DFT results

1. orthorhombic TaIr$_{2}$ (Cmcm): DFT (PBEsol) lowest zone-center optical phonon frequency (negative if imaginary) 112.0 cm⁻¹, electron-phonon mass enhancement parameter λ 0.512, mean free path of electrons at 300 K 3.988 nm
2. Al2GaB2P5 (Cm): DFT-LDA mixing enthalpy with respect to Imm2 Al$_{3}$B$_{2}$P$_{5}$ and Imm2 Ga$_{3}$B$_{2}$P$_{5}$ -1.374 meV/atom
3. monoclinic ordered Ge$_{0.25}$Si$_{0.75}$O$_{2}$ (C2/m): r2SCAN meta-GGA Debye temperature (elastic) 1064 K
4. SrSn4Se5 (Immm), -3% uniaxial strain along [010]: r2SCAN meta-GGA (remark: without LO-TO splitting) highest optical phonon frequency at Γ 214 cm⁻¹
5. L12 VNi3 (Pm-3m): HSE06 hybrid DFT mean atomic volume 11.1 Å³ per atom; vs observed: VNi3 (I4/mmm): volume 11.14 Å³/atom (diffraction)
6. TaNb3Pd4 (I4/mmm): r2SCAN meta-GGA calculated density 11.42 g/cm3, mean nearest-neighbor separation 2.799 angstrom, unit-cell edge length a 5.598 angstrom, lattice parameter c 8.214 angstrom, average bond length from Nb to its 12 closest atoms 2.834 angstrom, average bond length from Ta to its 12 closest atoms 2.834 angstrom
7. tetragonal KCuC$_{2}$ (P4$_{2}$/mmc): DFT-LDA (remark: doubtful: it relaxed to a cell whose proportions differ from the given one's by over 8%; without LO-TO splitting) highest optical phonon frequency at Γ 2010 cm⁻¹; vs observed: highest zone-centre phonon 1959 cm⁻¹ (powder, Raman)
8. orthorhombic LaScO3 (Pnma), +1.6% biaxial strain in the (001) plane: HSE06 hybrid DFT mean atomic volume 13.5 Å³ per atom; vs observed: unstrained LaScO3 (Pnma): volume 13.31 Å³/atom (diffraction)
9. monoclinic ordered ZrS$_{1.5}$Se$_{0.5}$ (Pm): rVV10 mean atomic volume 23.9 Å³ per atom
10. rhombohedral KNa$_{2}$Au$_{3}$P$_{2}$ (R$\bar{3}$m): r²SCAN+SOC mean atomic volume 23.1 Å³ per atom
11. trigonal ZrVI$_{6}$ (P$\bar{3}$1m), under an applied pressure of 2 GPa: mBEEF (remark: not the ground state) maximum site-projected spin moment 2.555 Bohr magnetons
12. hexagonal LiBeP (P6$_{3}$/mmc): TPSS ΔE$_{f}$ -0.08 eV atom⁻¹
13. trigonal Fe$_{2}$Ga$_{2}$S$_{5}$ (P$\bar{3}$m1), uniaxial strain ∥ [11$\bar{2}$0]: +1.2%: optB86b-vdW (remark: not the ground state) density of states N(E) averaged over approximately E$_{F}$ ± 0.2 eV 0.890 states/eV per atom, spin polarisation near the Fermi level -65.48 %, maximum site-projected spin moment 3.243 Bohr magnetons
14. PtRuCuAl3 (Pmm2): DFT (PBEsol) intrinsic resistivity at 300 K 21.0 uOhm cm
15. Y3As2Bi (P-3m1), +0.8% biaxial strain in the (0001) plane: DFT-LDA density of states N(E) averaged over approximately E$_{F}$ ± 0.2 eV 0.196 states/eV per atom
16. tetragonal Nb$_{4}$VRu (P4/mmm): HSE06 hybrid DFT (remark: doubtful: it includes the strain energy of another functional's geometry) ΔE$_{f}$ -0.18 eV atom⁻¹